DFT results

compound, space group, theory, result, expt.
M-type gadolinium tantalate, C2/c, HSE06, theoretical smallest valence-to-conduction band separation at the same k-point 5.90 eV; theoretical band gap including spin-orbit coupling 5.72 eV, -
Rb3YB2O6, P-3m1, HSE06, theoretical smallest valence-to-conduction band separation at the same k-point 4.36 eV, -
zinc germanate (Zn2GeO4), Pnma, HSE06, theoretical smallest valence-to-conduction band separation at the same k-point 4.05 eV; theoretical band gap including spin-orbit coupling 4.05 eV, "Zn2GeO4 (R-3): band gap = 4.9 eV (300 K); Zn2GeO4 (willemite, R-3): band gap = 4.6 eV"
barium magnesium niobate (Ba3MgNb2O9), P-3m1, HSE06, theoretical smallest valence-to-conduction band separation at the same k-point 4.50 eV, -
YCsI4, C2/c, HSE06, theoretical smallest valence-to-conduction band separation at the same k-point 4.07 eV, -
SrZnSiS4, Ama2, HSE06, theoretical smallest valence-to-conduction band separation at the same k-point 4.10 eV; theoretical band gap including spin-orbit coupling 4.10 eV; density 3.15 g/cm3; ΔE vs. competing phases -10 meV/atom, -
Hg3Cu2S4, C2/c, HSE06, theoretical smallest valence-to-conduction band separation at the same k-point 0.78 eV; theoretical band gap including spin-orbit coupling 0.80 eV, -
Li2NaAsO4, Pmn21, HSE06, theoretical smallest valence-to-conduction band separation at the same k-point 6.34 eV, -
GaGeO3, P-31m, HSE06, theoretical smallest valence-to-conduction band separation at the same k-point 3.97 eV, -
ZnBa3O4, Pnma, HSE06, theoretical smallest valence-to-conduction band separation at the same k-point 4.42 eV; theoretical band gap including spin-orbit coupling 4.41 eV, -
ZnTe, F-43m, HSEsol, theoretical smallest valence-to-conduction band separation at the same k-point 2.23 eV; density 5.73 g/cm3; ΔE vs. competing phases -383 meV/atom, "band gap = 2.3 eV (zincblende), density = 5.72 g/cm³"
trirutile VTa2O6, -, r2SCAN, theoretical smallest valence-to-conduction band separation at the same k-point 0.53 eV, -
Lu5C2Cl9, P-1, HSE06, theoretical smallest valence-to-conduction band separation at the same k-point 2.91 eV, -
Sn2Cu2Ca3P4, P-3m1, HSE06, theoretical smallest valence-to-conduction band separation at the same k-point 0.95 eV; theoretical band gap including spin-orbit coupling 0.23 eV, -
orthorhombic zinc tin nitride, Pna21, HSE06, theoretical smallest valence-to-conduction band separation at the same k-point 1.33 eV, -
ScZn2SbO6, R3, HSE06, theoretical smallest valence-to-conduction band separation at the same k-point 4.59 eV, -
Al3BC, P63cm, HSEsol, theoretical smallest valence-to-conduction band separation at the same k-point 1.92 eV; density 2.90 g/cm3; ΔE vs. competing phases -65 meV/atom, -
MoCa3O6, P21/c, r2SCAN, theoretical smallest valence-to-conduction band separation at the same k-point 3.00 eV, -
Ga2MgGeN4, Pmn21, HSE06, theoretical smallest valence-to-conduction band separation at the same k-point 3.65 eV; theoretical band gap including spin-orbit coupling 3.65 eV, -
barium chromate (BaCrO4), Pnma, HSE06, theoretical smallest valence-to-conduction band separation at the same k-point 4.40 eV, "band gap = 2.63 eV (powder, UV-visible diffuse reflectance)"
BeAg2GeSe4, I-4, HSE06, theoretical smallest valence-to-conduction band separation at the same k-point 1.73 eV, -
HgIn2S4, Fd-3m, HSE06, theoretical smallest valence-to-conduction band separation at the same k-point 1.78 eV, smallest direct gap = 1.75 eV (optical reflection)
Sn2Mg2AsP3, C2, HSE06, theoretical smallest valence-to-conduction band separation at the same k-point 1.87 eV; theoretical band gap including spin-orbit coupling 1.85 eV, -
SnGa4Sb2Se, I-4, HSE06, theoretical smallest valence-to-conduction band separation at the same k-point 0.50 eV; theoretical band gap including spin-orbit coupling 0.30 eV, -
MnP4O11, P-1, r²SCAN+U, theoretical smallest valence-to-conduction band separation at the same k-point 4.17 eV, -
AlCdPSe, R3m, HSE06, theoretical smallest valence-to-conduction band separation at the same k-point 2.35 eV, -
Sc3LaTe6, P21/m, HSE06, theoretical smallest valence-to-conduction band separation at the same k-point 0.49 eV; theoretical band gap including spin-orbit coupling 0.32 eV, -
NaRb2SbSe4, I-42m, HSE06, theoretical smallest valence-to-conduction band separation at the same k-point 2.46 eV, -
cinnabar-type mercury telluride, -, HSE06+D3, theoretical smallest valence-to-conduction band separation at the same k-point 1.10 eV; theoretical band gap including spin-orbit coupling 0.78 eV; density 9.32 g/cm3; ΔE vs. competing phases 12 meV/atom, "HgTe (F-43m): band gap = 0.0 eV (300 K), band gap = 0 eV (a semimetal, at an unstated temperature); HgTe (zincblende, F-43m): density = 8.076 g/cm³ (300 K)"
Mo2MnTe4, C2/m, HSE06, theoretical smallest valence-to-conduction band separation at the same k-point 0.85 eV; theoretical band gap including spin-orbit coupling 0.84 eV, -
SnBi8Ge5O24, I-4, r²SCANh, theoretical smallest valence-to-conduction band separation at the same k-point 4.51 eV; theoretical band gap including spin-orbit coupling 4.23 eV; density 7.07 g/cm3; ΔE vs. competing phases 30 meV/atom, -
Cd4TeSe2S, I-42m, HSE06+D3, theoretical smallest valence-to-conduction band separation at the same k-point 1.63 eV; theoretical band gap including spin-orbit coupling 1.49 eV; density 5.65 g/cm3; ΔE vs. competing phases 10 meV/atom, -